Simulation summary

Task: estimate the SevenNet-l3i5 (machine-learned potential) result for SnPtTe₄ (P2/m, No. 10) (remark: doubtful: it includes the strain energy of another functional's geometry).
Answer: heat of formation -0.2 eV atom⁻¹

Task: estimate the r²SCAN result for L12 LuAl₃ (remark: doubtful).
Answer: average Fermi velocity 8.217 10⁵ m/s

Task: estimate the GW (G0W0@PBE) result for MgHgS₂ (R3m, No. 160).
Answer: calculated band gap 1.5 eV

Task: estimate the r²SCAN result for Nb₃TaCN₃ (Pmm2, No. 25) (on the lattice of Nb3VCN3).
Answer: calculated band gap 0.0 eV

Q: What does optB88-vdW give for pre-perovskite PbTiO3 (I4/m) (+2% uniaxial strain along [110])?
A: The strain energy per atom is 1.534 meV atom⁻¹ and the axial stress under uniaxial loading (tensile positive) is 1.712 GPa.

Q: What does GGA-PBE give for CuO (P42/mmc) (+1% uniaxial strain along [100])?
A: The atomic volume is 11 Å³/atom.
In the lab, unstrained CuO (C2/c) shows a volume of 10.13 Å³/atom (diffraction).

Q: What does EAM (force field) give for W (Im-3m)?
A: The atomic volume is 16 Å³/atom.
Measurements on W (Im-3m) find a volume of 15.85 Å³/atom (298 K, diffraction).

Q: What does PBE+D3(BJ) give for tungsten(IV) selenide (P6₃/mmc, No. 194) (on the lattice of WS2)?
A: The bulk modulus K is 127 GPa.
Measurements on unstrained WSe2 (P63/mmc) find a bulk modulus of 72 GPa.

Q: What does PBE+D3(BJ) give for HfSSe (C2/m, No. 12) (+2.4% shear strain between [010] and [100])?
A: The me* is 0.42 m0.

Q: What does SevenNet-l3i5 (machine-learned potential) give for GaNbC₂ (P6₃mc, No. 186)?
A: The atomic volume is 13 Å³/atom.

Q: What does GGA-PBE give for PtNi₃TiSi (P3m1, No. 156) (remark: doubtful: it includes the strain energy of another functional's geometry)?
A: The heat of formation is -0.4 eV atom⁻¹.

Task: estimate the r²SCAN result for 4H-carborundum (P6₃mc, No. 186) (started as P63mc).
Answer: ΔE (vs. R3m phase) 0.12 meV atom⁻¹